* Ge₄SSeTe₂ in P2/m: optB88-vdW (remark: doubtful) hole mass (harmonic mean over directions) 0.058 m_e
* β-HgS: DFT (PBEsol) calculated band gap 0.00 eV; vs measured: HgS (F-43m): optical gap 0.54 eV (film, absorption edge from transmission and reflection)
* tantalum oxide (Ta₂O₅) in Pmmn: DFT (PBE) lattice constant a 3.870 Å, lattice constant b 13.13 Å, lattice constant c 3.905 Å, density 7.398 g/cm³, mean distance to the nearest neighbour 1.923 Å; vs measured: Ta2O5 (rhombic): density 8.2 g/cm³
* cubic perovskite BaTiO₃, biaxial ε∥ = -1.6%, (001) plane: DFT (LDA) volume 12.0 Å³/atom; vs measured: unstrained BaTiO3 (Pm-3m): volume 12.86 Å³/atom (diffraction)
* SnSiO₄ in P3̄m1: optB88-vdW volume 22.9 Å³/atom
* Y2ScIn3N6 in C2, +2.4% uniaxial strain along [001], other dimensions held: DFT (r2SCAN) mean distance to the nearest neighbour 2.326 Å, shortest distance from N to its first shell of neighbours 2.295 Å, longest distance from N to its first shell of neighbours 2.503 Å
* Si₅C₄Ge in I4̄: rSCAN (remark: doubtful) mean electron effective mass 0.26 m_e
* S in P3₁21, biaxial ε∥ = +2.25%, (0001) plane: revPBE+D3 volume 26.6 Å³/atom; vs measured: unstrained S (Fddd): volume 26.15 Å³/atom (293 K, diffraction)
* yttrium gallium aluminum nitride (YGa₂AlN₄) in Pm, biaxial ε∥ = +0.8%, (001) plane: DFT (PBEsol) energy relative to the unstrained cell 1.091 meV/atom, mean in-plane stress, positive in tension 2.020 GPa
* gallium selenide (GaSe), two-dimensional structure, in-plane uniaxial ε = +3%, ⊥ shortest lattice translation, other dimensions kept constant: PBE+D3 ionization energy 5.75 eV
* SnSi₄C₅ in P3m1, +1.5% (112̄0) biaxial strain, out-of-plane dimension fixed: PBE+D3(BJ) calculated band gap 0.56 eV
* strontium hafnium titanium oxide (Sr₂HfTiO₆) in P4/mmm: DFT (PBEsol) volume 12.8 Å³/atom